{"compound": "face-centered cubic Li", "method": "DFT-PBEsol", "lattice constant a [Å]": 4.315, "density [g/cm³]": 0.574, "mean distance to the nearest neighbour [Å]": 3.051, "mean distance from Li to its 12 nearest neighbours [Å]": 3.051, "experiment": "a = 4.4 Å (fcc), density = 0.5445 g/cm³ (ccp, 78 K)"}
{"compound": "As1 Br3 Ca3", "space_group": "Pm-3m", "method": "MS0", "volume [Å³/atom]": 30.3}
{"compound": "Co4PtNi intermetallic", "space_group": "P6/mmm", "system": "at 3 GPa", "method": "DFT-r2SCAN", "volume [Å³/atom]": 11.6}
{"compound": "Y3Fe2Hg intermetallic", "space_group": "P4/mmm", "method": "DFT-PBEsol", "remark": "not the ground state", "elastic constant C13 [GPa]": 56.43, "elastic constant C33 [GPa]": 106.5, "elastic constant C44 [GPa]": 25.95, "largest spin moment on one atom [μB]": 1.792, "Poisson's ratio (Hill average)": 0.328, "longitudinal speed of sound in a polycrystal [km/s]": 3.670}
{"compound": "thorite (ThSiO4)", "method": "DFT-r2SCAN", "volume [Å³/atom]": 13.5, "experiment": "volume = 13.45 Å³/atom (diffraction)"}
{"compound": "Br1 Fe1 Na1 O6", "space_group": "P312", "method": "DFT-PBEsol", "bulk modulus [GPa]": 65}
{"compound": "Rb2CuAgZn2Se4", "space_group": "C2/m", "system": "-0.8% uniaxial strain along [100]", "method": "DFT-r2SCAN", "remark": "without LO-TO splitting", "top optical phonon [cm-1]": 311}
{"compound": "Li4Cl3Br", "space_group": "Pm-3m", "method": "DFT-PBEsol", "volume [Å³/atom]": 17.2}
{"compound": "zirconium tin platinum selenide Zr2SnPtSe8", "space_group": "P3m1", "method": "DFT (LDA)", "remark": "doubtful: it includes the strain energy of another functional's geometry", "energy of formation [eV/atom]": -0.85}
{"compound": "CoPtCu intermetallic", "space_group": "Imm2", "method": "PBEsol+DMFT", "largest lasting moment of a d shell in the paramagnet [μB]": 1.525, "largest instantaneous moment of a d shell [μB]": 1.847, "mass enhancement of the quasiparticles": 4.132}
{"compound": "TiAuAl intermetallic", "space_group": "Cmcm", "method": "DFT-PBEsol", "volume [Å³/atom]": 15.9}
{"compound": "ordered Al0.5Ga0.5N", "space_group": "P-4m2", "system": "2 + 2 superlattice", "method": "DD-r2SCANH", "calculated band gap [eV]": 4.67}
{"compound": "NiCu2 intermetallic", "space_group": "I4/mmm", "method": "BEEF-vdW", "remark": "without LO-TO splitting", "top optical phonon [cm-1]": 235}
{"compound": "LiMoOsIn intermetallic", "space_group": "F-43m", "method": "DFT-PBEsol", "remark": "without LO-TO splitting", "top optical phonon [cm-1]": 419}
{"compound": "InN", "space_group": "F-43m", "method": "DFT-PBEsol", "Poisson's ratio (Hill average)": 0.327, "longitudinal speed of sound in a polycrystal [km/s]": 5.459, "transverse speed of sound in a polycrystal [km/s]": 2.765, "elastic Debye temperature [K]": 370.0, "experiment": "InN (P63mc): Debye temperature = 660 K (298 K)"}
{"compound": "lithium silver lead iodide LiAgPb2I6", "space_group": "R3", "system": "at 2 GPa", "method": "DFT (LDA)", "volume [Å³/atom]": 32.3}
{"compound": "Sr2SiO4", "space_group": "I4/mmm", "method": "SevenNet-l3i5 (machine-learned potential)", "bulk modulus [GPa]": 130}
{"compound": "Al3 B1 Sb4", "space_group": "Amm2", "method": "DFT-PBEsol", "volume [Å³/atom]": 26.2}
{"compound": "NbAlC", "space_group": "P4/nmm", "method": "DFT-r2SCAN", "lattice constant a [Å]": 3.163, "lattice constant c [Å]": 7.856, "density [g/cm³]": 5.573, "mean distance to the nearest neighbour [Å]": 2.065}
{"compound": "lead magnesium tin telluride Pb3MgSnTe5", "space_group": "R3m", "method": "PBEsol0", "calculated band gap [eV]": 1.28}
{"compound": "TiCuAl2 intermetallic", "space_group": "P4/mmm", "system": "on the lattice of ScCuAl2", "method": "DFT (LDA)", "density of states within about 0.2 eV of the Fermi level [states/eV per atom]": 0.508, "mean Fermi velocity [10⁵ m/s]": 4.347}
{"compound": "In3AlBi4", "space_group": "P-43m", "method": "DFT-PBEsol", "longitudinal speed of sound in a polycrystal [km/s]": 2.875, "transverse speed of sound in a polycrystal [km/s]": 1.462, "elastic Debye temperature [K]": 147.2}
{"compound": "ordered Ba0.5Sr0.5LaAu4", "space_group": "Immm", "method": "DFT-r2SCAN", "lowest optical phonon at the zone centre (negative if imaginary) [cm⁻¹]": 33.43}
{"compound": "TaNiTi2 intermetallic", "space_group": "P4/mmm", "method": "DFT-PBEsol", "calculated band gap [eV]": 0.00}
{"compound": "tin lead silicide Sn2PbSi", "space_group": "P3m1", "method": "PET-OMat-S (machine-learned potential)", "shear modulus (Hill average) [GPa]": 18.59, "Young's modulus (Hill average) [GPa]": 47.98, "elastic constant C11 [GPa]": 63.22, "elastic constant C12 [GPa]": 28.59, "elastic constant C13 [GPa]": 20.58, "elastic constant C33 [GPa]": 77.12}
{"compound": "Al4 As1 S3", "space_group": "I4/mmm", "system": "+3.6% uniaxial strain along [001], other dimensions held", "method": "DFT-PBEsol", "density of states within about 0.2 eV of the Fermi level [states/eV per atom]": 0.326, "energy relative to the unstrained cell [meV/atom]": 9.240, "uniaxial stress, positive in tension [GPa]": 4.457}
{"compound": "ScAlGa intermetallic", "space_group": "I4/mmm", "method": "DFT-r2SCAN", "energy of formation [eV/atom]": -0.59}
{"compound": "ScTlSe2", "space_group": "P63/mmc", "method": "DFT-HSE06", "calculated smallest direct gap [eV]": 2.122}
{"compound": "As1 I1 S1", "space_group": "P3m1", "method": "DFT (LDA)", "calculated band gap [eV]": 1.49}
{"compound": "B1 Ga1 In1 P3", "space_group": "Imm2", "system": "on the lattice of InGaBAs3", "method": "HSEsol", "calculated band gap [eV]": 1.09}
{"compound": "rock-salt LaO", "space_group": "Fm-3m", "system": "+3% biaxial strain in the (001) plane", "method": "DFT-HSE06", "density of states within about 0.2 eV of the Fermi level [states/eV per atom]": 0.427, "mean Fermi velocity [10⁵ m/s]": 8.553}
{"compound": "yttrium molybdenum nitride YMoN3", "space_group": "Cmcm", "method": "DFT-PBEsol", "shear modulus (Hill average) [GPa]": 72.33, "Young's modulus (Hill average) [GPa]": 187.7, "Poisson's ratio (Hill average)": 0.297, "longitudinal speed of sound in a polycrystal [km/s]": 6.638, "transverse speed of sound in a polycrystal [km/s]": 3.565}